We ran DFT (r2SCAN) on orthorhombic BaCr$_{2}$O$_{4}$ [Pmmn] and found that its formation energy from the elements is -2.6 eV/atom.
When monoclinic FeO$_{6}$Sr$_{2}$Ta [P2$_{1}$/c] is calculated with r2SCAN+U, the formation energy from the elements is -3.0 eV/atom.
We ran r2SCAN+rVV10 on rhombohedral ordered Hg$_{0.5}$Zn$_{0.5}$Se [R3m] and found that its formation energy from the elements is -0.5 eV/atom.
When Sr2GdCu3O7 [Pmmm] is calculated with r2SCAN+U, the formation energy from the elements is -2.1 eV/atom.
We ran HSEsol on orthorhombic Ag$_{4}$BaTe$_{3}$ [Cmcm] and found that its formation energy from the elements is -0.6 eV/atom.
We ran r2SCAN+rVV10 on zinc-blende CdS [F-43m] and found that its formation energy from the elements is -0.8 eV/atom. Experimentally, CdS (F-43m) has a formation enthalpy of -147.6 kJ/mol (powder, 298 K, oxide melt drop solution calorimetry).
We ran r2SCAN+rVV10 on CaPdIn [Pnma] and found that its formation energy from the elements is -0.8 eV/atom.
When BaGe7P12 [R-3] is calculated with r2SCAN+rVV10, the formation energy from the elements is -0.2 eV/atom.
We ran DFT (r2SCAN) on Y2Rh [Pnma] (no spin) and found that its formation energy from the elements is -0.6 eV/atom.
When ZrCoH3 [Cmcm] is calculated with DFT (r2SCAN), the formation energy from the elements is -0.4 eV/atom.
When BaAu4Ga4 [I4/m] is calculated with DFT (r2SCAN), the formation energy from the elements is -0.5 eV/atom.
When monoclinic PbTe$_{3}$ [P2$_{1}$/m] is calculated with r2SCAN+rVV10, the formation energy from the elements is -0.1 eV/atom.